Simulation summary

formula	symmetry	system	experimental value	method	remark	calculated lowest direct band-gap energy E_dir [eV]
cotunnite Cl2Pb(001) surface	No. 62	19.9 Å film	bulk Cl2Pb (orthorhombic, Pnma): band gap = 4.86 eV (5 K, from n=1 and n=2 excitons, assumed hydrogenic, exciton series)	DFT-r2SCAN	-	3.359
AgBr6Cs2Cu	No. 139	-	-	HISS+SOC	-	0.984
CN	No. 58	-	-	HSEsol	-	6.027
BaIrGaO6	P312	-	-	DFT-HSE06	doubtful	1.137
MgSnO2	Pmm2	sheet, 2 layers	-	SCAN+rVV10	-	1.849
MgO3Zn2(100) surface	No. 31	9.7 Å film	MgO3Zn2 (alloy, P63mc): band gap = 3.99 eV (film, optical transmission)	DFT-HSE06	-	3.303
CuSScSe2Sr(110) surface	No. 63	7.5 Å film	-	DFT-HSE06	-	2.533
ordered AlP0.75As0.25(11-20) surface	No. 156	7.8 Å film	-	DFT (LDA)	-	1.804